Simulation summary

- Ru₃Ni in P6̄m2, no. 187: PET-OMat-S (machine-learned potential) lowest ω_opt(Γ) (< 0 if imaginary) 129.8 cm⁻¹
- BaAgIn₂ in R3m, no. 160: DFT-r2SCAN intrinsic resistivity at 300 K 29.8 μΩ cm
- ordered In₀.₂₅Al₀.₇₅N in P3m1, no. 156, at 4 GPa: DFT (LDA) calculated minimum direct energy gap 1.450 eV
- alpha-Si3N4 in P31c, +3% biaxial strain in the (11-20) plane: GFN1-xTB (tight binding) calculated electronic band gap 4.61 eV; vs measured: unstrained Si3N4 (P31c): optical gap 5.6 eV (powder, diffuse reflectance edge)